wurtzite BP by r2SCAN => harmonic average of the effective mass of holes over crystal directions 0.342 m_e, G$_{VRH}$ 175.9 GPa, Young's modulus (Voigt–Reuss–Hill average) 392.7 GPa, elastic stiffness c11 430.5 GPa, elastic stiffness c12 57.00 GPa [lab value: BP (F-43m): shear modulus = 136 GPa, Young's modulus = 362 GPa (polycrystal, nanoindentation)]
LiLu$_4$GaS$_8$ [F-43m] by PBEsol => harmonic average of the effective mass of holes over crystal directions 0.460 m_e
ordered Sn$_{0.25}$Ge$_{0.125}$Si$_{0.625}$ [Cmm2] by r2SCAN => harmonic average of the effective mass of holes over crystal directions 0.158 m_e
InAlO$_3$ [Cm] by PBEsol (remark: doubtful) => harmonic average of the effective mass of holes over crystal directions 2.636 m_e
perovskite RbMnF$_3$, biaxial ε$_∥$ = -1%, (001) plane by PBEsol (remark: doubtful) => harmonic average of the effective mass of holes over crystal directions 2.792 m_e
Sr$_2$SnTiO$_6$ [P4/mmm] by TPSS (remark: doubtful) => harmonic average of the effective mass of holes over crystal directions 1.102 m_e
SnSi$_5$C$_6$ [Cm] by TPSS => harmonic average of the effective mass of holes over crystal directions 0.688 m_e
ordered AlAs$_{0.4}$Sb$_{0.6}$ [I-4m2] by PBE+D3(BJ) => harmonic average of the effective mass of holes over crystal directions 0.194 m_e, G$_{VRH}$ 33.93 GPa, Young's modulus (Voigt–Reuss–Hill average) 85.69 GPa, elastic stiffness c11 112.5 GPa, elastic stiffness c12 24.01 GPa